Computed values

Crystal & Symmetry & Case & Theory & Remark & Result & experiment \\
\hline
Li2AuAlSb2 & Pna21 & - & hybrid DFT (HSE06) & - & formation energy -0.46 eV/atom & - \\
LiRhTiO$_{4}$ & Imma & - & DFT (r2SCAN) & - & magnetic moment 0.00 Bohr magnetons per atom & - \\
Co$_{3}$BeSi$_{4}$ & C2/m & - & linear response in r²SCAN & - & electron-phonon mass enhancement parameter λ 0.51 & - \\
TiW3 & R-3m & (10-17) surface & DFT (r2SCAN) & - & work function Φ 3.96 eV & - \\
GeSi$_{8}$ & P2$_{1}$/m & - & hybrid DFT (HSE06) & - & theoretical smallest valence-to-conduction band separation at the same k-point 1.29 eV; theoretical band gap with SOC 1.21 eV; ρ$_{calc}$ 2.63 g/cm³; energy relative to competing phases 36 meV/atom & - \\
Be$_{2}$PtS$_{3}$ & P$\bar{4}$m2 & - & hybrid DFT (HSE06) & - & theoretical smallest valence-to-conduction band separation at the same k-point 2.45 eV; theoretical band gap with SOC 2.27 eV; energy relative to competing phases 12 meV/atom & - \\
TaNbSiTe$_{4}$ & P2$_{1}$ & - & hybrid DFT (HSE06) & - & theoretical smallest valence-to-conduction band separation at the same k-point 0.53 eV & - \\
Nb7O12F9 & R3 & - & r²SCAN+rVV10 & - & plasma frequency maximized over polarization directions 1.29 eV & - \\
Ag$_{3}$CdGa$_{2}$ & P$\bar{6}$2m & - & DFT (r2SCAN) & - & shear modulus μ 26 GPa; Young's modulus E 71 GPa & - \\
Sr$_{3}$PbSeS$_{3}$ & Pm$\bar{3}$m & - & G₀W₀@r²SCAN, with spin-orbit coupling where it matters, averaged at 300 K, over all directions & - & ⟨m$_{h}$*⟩ (G₀W₀) 0.20 m_e & - \\
WO$_{3}$ & I$\bar{4}$3m & - & hybrid DFT (HSE06) & - & theoretical electronic band gap 2.69 eV & WO3 (phase not stated): band gap = 2.8 eV (orthorhombic) \\
CuZn$_{2}$AlTe$_{4}$ & I$\bar{4}$2m & - & r²SCAN+rVV10 & - & formation energy -0.47 eV/atom & - \\
SnAs$_{2}$ & C2/m & - & hybrid DFT (HSE06) & without spin-orbit coupling & theoretical electronic band gap 0.08 eV & - \\
ZnS & Pnma & - & r²SCAN+D4 & - & cell volume per atom 20.5 A^3/atom & ZnS (4-layer polytype, P63mc): volume = 19.81 Å³/atom (diffraction) \\
Sc2C3 & I-43d & - & DFT (r2SCAN) & - & ρ$_{calc}$ 3.69 g/cm³; energy relative to competing phases 129 meV/atom; crystal binding energy relative to isolated atoms 6.57 eV/atom; density of states at the Fermi level 0.20 per eV per atom & - \\
CuAlSi2As4 & I-4 & - & DFT (r2SCAN) & - & shear modulus μ 50 GPa; Young's modulus E 125 GPa & - \\